Formula & Space group & System & Theory & Remark & Computed band gap [eV] & observed \\
\hline
K2Ge2Br4ICl & Pm & - & SCAN & - & 2.65 & - \\
ordered W0.75Mo0.25O3 & I4mm, #107 & P = 12 GPa & evGW@r2SCAN & - & 1.50 & - \\
Fe-Ni compound Fe7Ni & Fm-3m, #225 & - & HSE06 & not the ground state & 0.00 & - \\
KCN & R3m, #160 & P = 20 GPa & TM & - & 3.97 & - \\
Nb-Mo compound Nb3Mo13 & Amm2, #38 & (001) in-plane biaxial strain of -2.4%, no out-of-plane cell relaxation & r2SCAN & - & 0.00 & - \\
LaLuGeN2O2 & P3m1 & - & r2SCAN & - & 1.82 & - \\
beryllium arsenide (BeAs2) & C2/c, #15 & (001) in-plane biaxial strain of +1.6%, no out-of-plane cell relaxation & HSE06 & - & 1.04 & - \\
Ca-Cd-Zn-Ga compound Ca2Cd4Zn3Ga & P-4m2, #115 & - & SCAN & - & 0.00 & - \\
wurtzite ZnSe & P6_3mc, #186 & uniaxial [11-20] strain of +3%, laterally clamped & LDA & - & 0.87 & unstrained ZnSe (wurtzite, P63mc): band gap 2.8 eV (0 K, direct) \\
delafossite CuGaO2 & - & - & PBE0 & - & 3.15 & band gap 2.55 eV (powder, optical absorption) \\
K2SiH6 & Fm-3m, #225 & - & HSE06 & - & 3.09 & - \\
Pb4N2BrI & R-3m, #166 & - & TPSS & - & 0.00 & - \\